Calculated properties

Calculations on an isolated sheet of Ga₂TeSe with r2SCAN+D3(BJ) yield a calculated minimum vertical band gap of 1.783 eV.
Calculations on a sheet of CdAs2SnS6 with HSE06 hybrid DFT yield a calculated minimum vertical band gap of 2.305 eV.
Calculations on GaTlSSe (P3m1) with PBE+D4 (remark: doubtful: the gap is so narrow that the bands may be crossed or inverted) yield a calculated minimum vertical band gap of 0.176 eV.
With RPBE, we obtain for Al₂In₂BAs₅ (Cm) a calculated minimum vertical band gap of 0.437 eV.
Calculations on 2H-WS₂ (under uniaxial strain of -0.75% in the [11-20] direction) with HSE06@PBE yield a calculated minimum vertical band gap of 2.322 eV. As measured, WS2 (P63/mmc) has a smallest direct gap of 1.97 eV (roughly, as the A exciton's energy, at an unstated temperature, by spectroscopic ellipsometry, on exfoliated multilayer flakes).
With HSE06@PBE, we obtain for SnSiS₂Se₂ (C2) (biaxially strained by +4.5% in the (001) plane, cell otherwise fixed) a calculated minimum vertical band gap of 2.732 eV.
With DFT (PBEsol), we obtain for AlGaIn₂N₄ (R3m) a calculated minimum vertical band gap of 0.300 eV.
With LAK, we obtain for MgCd2Se3 (Immm) a calculated minimum vertical band gap of 0.784 eV.
With AM05, we obtain for GaIn₂B₃N₆ (Cm) a calculated minimum vertical band gap of 1.417 eV.
Calculations on Al₂AsSb (R3m) (under biaxial strain of +2% in the (11-20) plane) with PBE0 yield a calculated minimum vertical band gap of 1.446 eV.
With HSE06@PBE, we obtain for rhombohedral NbLiO₃ (R3c) a calculated minimum vertical band gap of 5.483 eV. As measured, it has a smallest direct gap of 4.0 eV (single crystal, 298 K, direct transition).
Calculations on SnGeS₄ (P-3m1) (keeping the SnGeSe₄ lattice) with DFT-LDA yield a calculated minimum vertical band gap of 0.260 eV.
With HSE06@PBE, we obtain for BiSbSeTe₂ (R3m) (remark: doubtful: the gap is so narrow that the bands may be crossed or inverted) a calculated minimum vertical band gap of 0.042 eV.
With r2SCANh, we obtain for cubic BaTiO3 (Pm-3m) (+2% uniaxial strain along [111]) a calculated minimum vertical band gap of 2.862 eV. Measurements on unstrained BaTiO3 (Pm-3m) find a band gap of 3.41 eV (thermal gap from high-temperature equilibrium conductivity (above 600 C), conductivity minimum vs PO2).
With HSE06@PBE, we obtain for Zn₃HgS₂Se₂ (Cm) (under uniaxial strain of -1.5% in the [100] direction) a calculated minimum vertical band gap of 1.455 eV.
With mBJ, we obtain for Zr₃HfO₈ (Pmm2) a calculated minimum vertical band gap of 5.194 eV.
Calculations on Sn2Ge2SeTe3 (Pm) (+1% biaxial strain in the (001) plane) with PBE0@PBE yield a calculated minimum vertical band gap of 1.541 eV.
With HSE06@PBE, we obtain for Ga2AlPAs2 (I-4m2) (-3.6% biaxial strain in the (100) plane, other dimensions held) a calculated minimum vertical band gap of 1.810 eV.
Calculations on SnTi₂Sr₃O₉ (P4/mmm) with DFT (PBEsol) yield a calculated minimum vertical band gap of 2.237 eV.
With HSE06@PBE, we obtain for AgBa₂Sb (Fm-3m) (under biaxial strain of -1% in the (110) plane) a calculated minimum vertical band gap of 0.931 eV.
Calculations on NaLiTaNbO6 (R3) with DFT (PBE) yield a calculated minimum vertical band gap of 3.156 eV.
With r2SCAN meta-GGA, we obtain for HgAgAsTe₃ (Cc) a calculated minimum vertical band gap of 1.140 eV.
Calculations on HfSSe (P2/m) (+2.25% biaxial strain in the (100) plane) with HSE06 hybrid DFT yield a calculated minimum vertical band gap of 1.476 eV.
Calculations on CdZnS2 (P3m1) (-4.5% biaxial strain in the (0001) plane, other dimensions held) with r2SCAN meta-GGA yield a calculated minimum vertical band gap of 1.816 eV.